the molybdenum thallium telluride Mo3TlTe3 (P6_3/m, hexagonal) (-1% equibiaxial strain in (10-10)) was studied in PBEsol, where its cell volume per atom equals 24.8 Å3/atom. When unstrained Mo3TlTe3 (P63/m) is measured, the volume is 25.20 Å³/atom (diffraction).